Simulation summary

[HSE06] Br6 Ca2 Pb1(10-10) (P-31m), t_film = 12.6 Å: CBM depth below vacuum = 2.5 eV
[PBEsol] Rh2O3(II)-type gallium(III) oxide(1 0 0), t_film = 14.7 Å (remark: doubtful: the cell isn't fully relaxed): CBM depth below vacuum = 4.4 eV [observed: Ga2O3 (C2/m): electron affinity 4 eV (single crystal, (100) face, photoemission spectroscopy)]
[LDA] As5 B1 Ga2 In2(11-20) (R3m), t_film = 8.0 Å: CBM depth below vacuum = 4.2 eV
[LDA] Hg2 Te5 Zn3(1 0 0) (I-4m2), t_film = 6.6 Å: CBM depth below vacuum = 3.7 eV
[rVV10] GeSbTe (Pnna), sheet, 1 layer: CBM depth below vacuum = 4.1 eV
[r2SCAN] Mg1 O2 Zn1(1 0 0) (P4/nmm), t_film = 9.0 Å: CBM depth below vacuum = 3.4 eV
[r²SCAN+D4] CdSbO2F (P21/m), sheet, 2 layers: CBM depth below vacuum = 4.0 eV
[r2SCAN] Se10 Sn2 Ti1 Zr2 (C2/m), two-dimensional crystal, 2L: CBM depth below vacuum = 5.5 eV
[N12-SX] As3 Ga1 In4 Sb2(0 1 0) (Cm), t_film = 8.7 Å: CBM depth below vacuum = 3.4 eV
[SCAN] Au1 Li1 S2(1 1 0) (C2/m), t_film = 12.6 Å: CBM depth below vacuum = 4.7 eV
[r2SCAN] strontium disulfide(0 1 0) (C2/c), t_film = 9.0 Å: CBM depth below vacuum = 2.9 eV
[HISS] zinc molybdate, boron incorporated on the zinc sublattice in a sheet, substituted fraction x = 1/6 (remark: doubtful): CBM depth below vacuum = 4.8 eV